Computed values

crystal	space group	case	method	result	observed
VF4	-	Mo substituting for V in a sheet, 1 in 4	DFT-LDA	lattice parameter a 4.575 Å; unit cell dimension b 5.489 Å; vertical distance between the top and bottom atoms 3.015 Å; mean distance between the dopant and its 6 nearest neighbours 1.898 Å; change in the in-plane area per atom 0.834 %	-
ordered PtS0.25Se1.75	Pm	-	r2SCAN+rVV10	lattice parameter a 5.324 Å; unit cell dimension b 7.412 Å; unit-cell edge length c 6.418 Å	-
Ag2GeS3	Cmc2_1	-	GGA-PBEsol	lattice parameter a 11.67 Å; unit cell dimension b 6.896 Å; unit-cell edge length c 6.428 Å; calculated density 4.939 g/cm3; mean NN distance 2.303 Å; minimum distance between any two atoms 2.188 Å	a = 11.79, b = 7.075, c = 6.342 Å (powder XRD refinement, on the paper's own axes), density = 4.828 g/cm³ (orthorhombic, calculated from lattice parameters, X-ray)
alpha-silicon nitride	P31c	N-site S (S_N) (site 4 of 4), 1 in 16	GGA-PBEsol	lattice parameter a 7.871 Å; unit-cell edge length c 5.689 Å; mean distance between the dopant and its 3 nearest neighbours 2.178 Å; per-atom volume change ΔV/V_0 2.647 %	-